Computed values

- Al$_3$GaN$_4$ in R-3m, ε$_{biax}$ = -3% in the (0001) plane: PET-MAD-S 1.6 (machine-learned potential) V/N 8.1 Å³/atom
- HgZn$_3$SSe$_2$Te in Pmm2: DFT-PBEsol V/N 24.3 Å³/atom
- AlCoIrZr in F-43m, ε$_{biax}$ = -1.2% in the (001) plane: MACE-MPA-0 (machine-learned potential) V/N 15.1 Å³/atom
- SrTiO3 in R-3c: rigid-ion Morse (force field) (remark: doubtful) V/N 12.1 Å³/atom; vs observed: SrTiO3 (Pm-3m): volume = 11.85 Å³/atom (diffraction)
- GeSb$_2$Te$_4$ (GST124) in R3m, ε$_{biax}$ = +1% in the (0001) plane: rVV10 V/N 33.6 Å³/atom
- Fe$_3$Pt in R-3m: PET-OMat-S (machine-learned potential) V/N 13.1 Å³/atom; vs observed: Fe3Pt (Pm-3m): volume = 12.97 Å³/atom (diffraction)
- Cs2AgBiBr6 in Fm-3m, at 1 GPa: DFT-PBEsol V/N 33.9 Å³/atom
- Rb2LaBiTe4 in P2/m: vdW-DF3-opt1 V/N 38.6 Å³/atom
- CuTi$_2$Ge in P4/mmm, ε$_{biax}$ = +1% in the (001) plane: PET-OMat-S (machine-learned potential) V/N 15.0 Å³/atom
- SnPd in P2$_1$3: DFT-PBEsol V/N 18.3 Å³/atom; vs observed: SnPd (Pnma): volume = 18.74 Å³/atom (diffraction)
- Cd$_2$MgTe$_3$ in Cmc2$_1$: DFT-HSE06 V/N 34.8 Å³/atom
- Li2AgBiS4 in I-42m: DFT-PBEsol V/N 22.4 Å³/atom